Calculated properties

When the SrSnN₂(100) surface (space group P4/nmm, #129) (8.0 Å thin film) is calculated with DFT (PBEsol) (remark: doubtful: it includes the strain energy of another functional's geometry), the E_surf is 0.9 J/m2.
When PdSe2 (space group Pa-3) is calculated with optB88-vdW (remark: doubtful: it includes the strain energy of another functional's geometry), the E_form is -0.2 eV per atom.
We ran DFT (PBE) on a film with its surfaces parallel to the (100) planes of dicopper antimonide (Cu₂Sb) (~8 Å thick) and found that its a-axis length is 4.035 Å, its lattice parameter b is 6.149 Å, its mean nearest-neighbour distance is 2.558 Å and its thickness between the outermost atoms is 6.226 Å.
When GaAl₃As₃Sb (space group Cm, #8) is calculated with PET-OMAD-S (machine-learned potential) (remark: without LO-TO splitting), the top zone-centre optical mode is 351 1/cm.
We ran DFT (r2SCAN) on Hf replacing Sc (Hf_{Sc}) in ScOs₂ (space group P6₃/mmc, #194) (1 of 12 replaced) and found that its a-axis length is 5.170 Å, its cell length c is 8.563 Å, its avg. dopant–NN distance (16 neighbors) is 3.075 Å and its volume change per atom is 0.008 %.
We ran DFT (PBE) on the Fe₅Ni(010) surface (space group Cmmm, #65) (12.1 Å thin film) and found that its near-Fermi-level density of states (DOS, window half-width ≈ 0.2 eV) is 1.054 states/eV per atom, its spin polarization P close to the Fermi level is -56.83 % and its maximum local spin moment is 2.767 Bohr magnetons.
We ran DFT (PBE) on the Ti₃Ta₃Ru₄Cu₂(101̄0) surface (space group P3̄m1, #164) (3.8 Å thin film) and found that its E_surf is 2.3 J/m2.
When a (110) film of GaBi (about 11 Å thick, with P for the outermost Bi) is calculated with PBE+D3(BJ), the electron work function is 4.6 eV.
When TiTaC₂ (space group P4/mmm, #123) is calculated with DFT (PBEsol), the near-Fermi-level density of states (DOS, window half-width ≈ 0.2 eV) is 0.295 states/eV per atom and the mean carrier speed at the Fermi energy is 6.878 10⁵ m/s.
When the WGe(001) surface (space group P2₁3, #198) (5.0 Å thin film) is calculated with DFT (PBEsol), the electron work function is 4.6 eV.
When Ga replacing Zn (Ga_{Zn}) (site 2 of 2) in ordered Mg₀.₂₅Zn₀.₇₅O (space group P4̄m2, #115) (1 of 12 replaced) is calculated with DFT (PBE), the a-axis length is 3.284 Å, the cell length c is 9.207 Å, the avg. dopant–NN distance (4 neighbors) is 1.915 Å and the volume change per atom is 0.635 %.
When a neutral Li interstitial defect (Liᵢ) in Cs₂Rb₂Cl₃Br (space group Pmm2, #25) (biaxially strained by +0.8% in the (100) plane (tetragonal {110}), cell of 32 atoms) is calculated with DFT (PBE), the maximum host-atom displacement Δr_max is 1.091 Å.
We ran optB88-vdW on the BiInS₃(010) surface (space group P2₁/m, #11) (5.8 Å thin film) and found that its CBM depth below vacuum is 4.4 eV.
When the (10-10) surface of CdZnS2 (space group P63mc) (10.4 Å film) is calculated with hybrid DFT (HSE06), the theoretical E_gap is 2.2 eV.
When neutral antisite Hf on the Zr sublattice (Hf_{Zr}) in ordered Hf₀.₅Zr₀.₅O₂ (space group P2₁, #4) (supercell of 24 atoms) is calculated with DFT (PBE), the theoretical widest DOS gap near the Fermi level EF is 3.777 eV and the theoretical gap between the highest occupied and lowest unoccupied levels is 3.777 eV.
When Y₂ScInN₄ (space group P4mm, #99) is calculated with DFT (PBEsol), the minimum optical phonon frequency ω_min at the Γ point (imaginary modes negative) is 51.40 1/cm.
When Bi₂Sb₂Se₃S₃ (space group Pm, #6) is calculated with PBE+D3(BJ) (remark: doubtful: the gap is so narrow that the bands may be inverted), the conduction-band effective mass is 0.27 m_0.
When Bi replacing Sn (Bi_{Sn}) in MgZnSnO₄ (space group Imma, #74) (1 of 4 replaced) is calculated with DFT (PBEsol), the a-axis length is 6.097 Å, the lattice parameter b is 6.316 Å, the cell length c is 8.735 Å, the avg. dopant–NN distance (6 neighbors) is 2.223 Å and the volume change per atom is 2.363 %.
When Sr3Zn6Sb5As (space group P31m) is calculated with DFT (PBEsol), the E_form is -0.5 eV per atom.
When L10 NiZn is calculated with AM05, the near-Fermi-level density of states (DOS, window half-width ≈ 0.2 eV) is 0.313 states/eV per atom.
We ran PET-OMat-S (machine-learned potential) on PdPt3Hg2Te6 (space group P-3m1) and found that its volume is 26 A^3/atom.
When a neutral O interstitial defect (Oᵢ) in RhPt (space group R3̄m, #166) (32-site supercell, μ_Pt at the Pt-rich limit) is calculated with DFT (PBEsol) (remark: doubtful), the defect formation energy is 2.3 eV.
When an ultrathin sheet of 6R-tantalum disulfide (space group R3m, #160) (3 layers thick) is calculated with PBE+D3(BJ), the electron work function is 5.9 eV. In the lab, TaS2 (P63/mmc) shows a work function of 5.6 eV.
When the hexagonal-diamond germanium(112̄0) surface (film thickness: 4.1 Å, termination: H) is calculated with hybrid DFT (HSE06), the ionisation energy is 5.8 eV.
When Sb replacing Ge (Sb_{Ge}) (next to 3 Si and 1 Sn) in SnSi₂CGe₂ (space group P3m1, #156) (1 of 8 replaced) is calculated with rev-vdW-DF2 (remark: doubtful: it includes the strain energy of another functional's geometry), the substitution energy E_sub is 1.1 eV.
We ran DFT (PBE) on Ba₂TiNbO₆ (space group P4/mmm, #123) and found that its volume is 14 A^3/atom.
When the GeSi₂N₄(010) surface (space group P2₁/m, #11) (4.4 Å thin film) is calculated with HSE06@PBE, the CBM depth below vacuum is 4.9 eV.
We ran PET-OMat-S (machine-learned potential) on neutral antisite Se on the Mo sublattice (Se_{Mo}) (site 3 of 4) in Mo₄S₃Se₄Te (space group P3m1, #156) (36-site supercell, all Δμ = 0 relative to the elemental phases) (remark: doubtful: it includes the strain energy of another functional's geometry) and found that its defect formation energy is 5.0 eV.
When the (10-10) surface of LiCl (space group P63mc) (3.4 Å film) is calculated with DFT-LDA, the ionisation energy is 7.8 eV.
When the (100) surface of CoCu (space group C2/m) (4.0 Å film) is calculated with AM05 (remark: doubtful: it includes the strain energy of another functional's geometry), the E_surf is 2.4 J/m2.
We ran DFT (PBEsol) on the (010) surface of beta-ZrSi (space group Cmcm) (14.8 Å film) and found that its near-Fermi-level density of states (DOS, window half-width ≈ 0.2 eV) is 0.707 states/eV per atom.
We ran optB88-vdW on an ultrathin sheet of BiP₂V₃C₆ (remark: doubtful: it includes the strain energy of another functional's geometry) and found that its E_form is 0.6 eV per atom.